| Crystal | Symmetry | System | Functional | Remark | Result | measured |
|---|---|---|---|---|---|---|
| Zn3Cu | P63/mmc | - | DFT-r2SCAN | - | calculated density 8.22 g/cm^3; signed distance to the hull of all other phases (positive above) -3 meV per atom; cohesive energy 2.17 eV/atom; DOS at the Fermi level 0.20 per eV per atom | - |
| Tl3GaF6 | Fm-3m | - | DFT-r2SCAN | - | net magnetic moment μ 0.0 Bohr magnetons per atom | - |
| L10 AuCu | P4/mmm | - | DFT-r2SCAN | - | E_form -0.1 eV/atom | formation enthalpy = -18 kJ/mol (at 320 K, by liquid tin solution calorimetry) |
| Al3ZnBa | I4mm | - | DFT-r2SCAN | - | volume 23 Å3/atom | - |
| potassium metagallate | R-3m | - | DFT-r2SCAN | - | calculated band gap 4.0 eV | - |
| cubic CsPbBr3 | Pm-3m | - | r2SCAN+rVV10, averaged at 300 K | - | ⟨mh*⟩ 0.17 m_e | CsPbBr3 (Pnma): hole mass = 0.24 m_e (single crystal, angle-resolved photoelectron spectroscopy) |
| La3Ga | P63/mmc | - | DFT-PBE | - | net magnetic moment μ 0.0 Bohr magnetons per atom | - |
| ZnNaP | P63/mmc | - | DFT-r2SCAN | - | lattice thermal conductivity along the most conductive direction at 300 K (BTE, r2SCAN) 5.58 W/mK; phonon mean free path at which the normalized cumulative κL reaches 0.5 (BTE with r2SCAN, T = 300 K) 13.7 nm; isotopically pure average lattice thermal conductivity at 300 K (r2SCAN, BTE) 4.29 W/mK | - |
| BeMgTe2 | I-42d | - | DFT-HSE06 | without LO-TO splitting | ω_max(Γ) 461 cm^-1 | - |
| LiMgSb | F-43m | - | HSE06+D3 | - | volume 23 Å3/atom | - |
| TlCe | Pmmm | - | DFT-r2SCAN | - | E_form -0.4 eV/atom | - |
| KMgAs | P4/nmm | - | DFT-r2SCAN | - | E_form -0.9 eV/atom | - |
| KTlO2 | R-3m | - | DFT-r2SCAN | - | calculated density 7.28 g/cm^3; signed distance to the hull of all other phases (positive above) -131 meV per atom; cohesive energy 3.34 eV/atom | - |
| CdCuLaP2 | P3m1 | - | BEEF-vdW | - | volume 22 Å3/atom | - |
| AlTlCs2F6 | Fm-3m | - | DFT-r2SCAN | - | low-frequency dielectric constant 10 | - |
| A15 OsMo3 | - | - | isotropic Eliashberg theory in PBEsol | - | superconducting transition temperature from isotropic Eliashberg theory 15.9 K | superconducting temperature = 12.7 K (A15) |
| Rb2SiF6 | Fm-3m | - | DFT-r2SCAN | - | optical dielectric constant 1.88; frequency of the lowest-lying optic mode at the zone centre 83 cm^-1; wavenumber of the highest vibrational mode at the Brillouin zone center with TO–LO splitting 791 cm^-1 | - |
| Al2NiCe | Cmcm | - | PET-OMat | - | thermal pressure coefficient at 300 K from a machine-learning potential 1.63 MPa/K | - |
| KSbSe2 | C2/c | - | r2SCAN+rVV10 | - | calculated band gap 1.4 eV | - |
| Pt3Sc2Si2 | Pbam | - | DFT-r2SCAN | - | net transport spin polarization along the majority-spin direction 0.0 %; minimum plasma energy ħω_p over all directions 1.15 eV; largest plasma energy ħω_p along any direction 2.40 eV; ρλ product 51.9 10⁻¹⁶ Ω m²; product of bulk resistivity and mean free path along the most favourable axis 33.4 10⁻¹⁶ Ω m²; ρ × λ (worst-case axis) 118.9 10⁻¹⁶ Ω m² | - |
| α-titanium nitride bromide | - | - | r2SCAN+D4 | or more | electron effective mass in the heaviest direction 50 m_e; highest hole effective mass in any crystal direction 50 m_e | - |
| AlHfAu2 | Fm-3m | - | DFT-r2SCAN | - | E_form -0.5 eV/atom | - |
| hexagonal sodium carbonate | - | - | DFT-HSE06 | - | optical dielectric constant 2.14; frequency of the lowest-lying optic mode at the zone centre -138 cm^-1; wavenumber of the highest vibrational mode at the Brillouin zone center with TO–LO splitting 1615 cm^-1 | - |
| TaCu2KSe4 | Ama2 | - | r2SCAN+rVV10 | - | net magnetic moment μ 0.0 Bohr magnetons per atom | - |
| MgNaAs | P4/nmm | - | DFT-r2SCAN | - | calculated band gap 1.7 eV | - |
| K4BeP2 | R-3m | temperature: 300 | Boltzmann equation in PET-MAD (on a structure that the potential relaxed and DFT didn't) | - | phonon mean-free-path at a normalised accumulated thermal conductivity of 0.5 at 300 K (Peierls–Boltzmann equation, ML interatomic potential) 11.6 nm | - |
| half-Heusler BiMgLi | - | temperature: 300 | DFT-r2SCAN | - | lattice thermal conductivity along the most conductive direction at 300 K (BTE, r2SCAN) 7.14 W/mK; minimum principal component of κph(300 K) from the BTE at the r²SCAN level 7.14 W/mK; lattice thermal conductivity anisotropy ratio κ_max/κ_min at 300 K (BTE, r2SCAN) 1.00; isotopically pure average lattice thermal conductivity at 300 K (r2SCAN, BTE) 7.19 W/mK; average phonon linewidth-to-frequency ratio at 300 K from the Boltzmann transport equation with r2SCAN 2.3 %; phonon mean free path at which the normalized cumulative κL reaches 0.5 (BTE with r2SCAN, T = 300 K) 151.0 nm | - |
| Sr2TaN3 | C2/c | - | DD-r2SCANH with spin-orbit coupling | - | offset of the lowest direct gap above the band gap computed with DD-r²SCANH 0.03 eV | - |
| cubic potassium fluorosilicate | Fm-3m | - | r2SCAN+rVV10 | - | calculated density 2.93 g/cm^3; signed distance to the hull of all other phases (positive above) 5 meV per atom; cohesive energy 4.79 eV/atom | density = 2.719 g/cm³ (hieratite, from unit cell, X-ray) |
| LuLiCs2Br6 | Fm-3m | - | r2SCAN+rVV10 | - | calculated density 4.78 g/cm^3; signed distance to the hull of all other phases (positive above) -18 meV per atom; cohesive energy 3.74 eV/atom | - |
| LuLiCs2I6 | Fm-3m | - | r2SCAN, harmonic | - | minimum optical phonon frequency at q = 0 (r2SCAN, imaginary given as negative) -11 cm^-1; r2SCAN wavenumber of the highest optical mode at Γ excluding the non-analytical term 167 cm^-1; r2SCAN frequency of the softest cell-doubling mode (imaginary shown as negative) -9 cm^-1; most negative vibrational frequency with the r2SCAN meta-GGA (0 if all frequencies are real) -11 cm^-1; maximum phonon energy ħω_max (r²SCAN) 196 cm^-1; octahedral rotation mode frequency (r2SCAN, negative means imaginary) -11 cm^-1 | - |
| cubic RbPbBr3 | Pm-3m | - | r2SCAN+rVV10 | - | calculated density 4.37 g/cm^3; signed distance to the hull of all other phases (positive above) 85 meV per atom; cohesive energy 3.05 eV/atom | - |